Simulation summary

[rSCAN] RuIr₃Ni₂Si₃ in P3m1: calculated energy band gap = 0.00 eV
[r²SCAN+rVV10] NiFeSe₂ in P-4m2 (remark: not the ground state): calculated energy band gap = 0.00 eV
[GGA-PBEsol] Co3Ni4Ge4 in P3m1, +1% biaxial strain in the (11-20) plane, other dimensions held: calculated energy band gap = 0.00 eV
[r²SCAN] In₃BN₄ in P3m1: calculated energy band gap = 0.40 eV
[AM05] HfZr₂TiO₈ in C222: calculated energy band gap = 3.06 eV
[HSE06@PBE] Cs₂Ge₂Br₃I₃ in Pmmm, external pressure of 1.5 GPa: calculated energy band gap = 0.79 eV
[GGA-PBE] Ti₂TaNi₂Al₁₁ in P4mm, (100)-plane biaxial strain: +1%: calculated energy band gap = 0.00 eV
[GGA-PBE] ordered CaS₀.₅Se₀.₅ in P-6m2: calculated energy band gap = 2.69 eV
[GW (G0W0@PBE)] ordered InSe₀.₅S₀.₅ in P-6m2: calculated energy band gap = 1.11 eV
[HSE06] Sc₂H₃P₃O₉ in P6₃/m: calculated energy band gap = 6.67 eV
[LDA] La₂ScAlO₆ in R-3, constrained to the La₂LuAlO₆ lattice: calculated energy band gap = 4.18 eV
[GGA-PBEsol] Cs₄BiTaCl₁₂ in P-3m1: calculated energy band gap = 1.15 eV
[HSE06@PBE] Zn₃S₂Se in I-4m2, (001) plane strained biaxially by -1.5%, remaining dimensions unchanged: calculated energy band gap = 2.97 eV
[PBE0] ordered GeS₀.₂₅Se₀.₇₅ in Pm, (001)-plane biaxial strain: -2%: calculated energy band gap = 1.56 eV [experiment: GeS0.25Se0.75 (alloy, Pnma): band gap 1.27 eV (nanostructure, diffuse reflectance)]
[RPBE] ordered Si₀.₅Ge₀.₅O₂ in Cmmm: calculated energy band gap = 2.41 eV
[HSE06@PBE] ordered Ge₀.₁Si₀.₉ in Cm, external pressure of 1.5 GPa: calculated energy band gap = 1.09 eV
[HSE06@PBE] ordered In₀.₅Al₁.₅O₃ in R3: calculated energy band gap = 5.42 eV
[GGA-PBEsol] TaMo₂N₃ in P-6m2, uniaxial [0001] strain of +2%: calculated energy band gap = 0.00 eV
[GGA-PBE] GeSi₂N₄ in Pm, -3% uniaxial deformation along [001], cell otherwise fixed: calculated energy band gap = 3.72 eV
[LDA] HfTiGeSi₃ in C2, uniaxial [100] strain of +1%: calculated energy band gap = 0.00 eV
[LAK] Li₂NbSbO₆ in R3: calculated energy band gap = 3.31 eV
[r²SCAN] TiNiZn2 in Fm-3m: calculated energy band gap = 0.00 eV
[GW (G0W0@PBEsol)] WMo3S4Te4 in Pm, +3% biaxial strain in the (001) plane: calculated energy band gap = 0.74 eV
[LDA] Hf₂NbCr₂N₅ in R3m, (0001)-plane biaxial strain: -1%: calculated energy band gap = 0.00 eV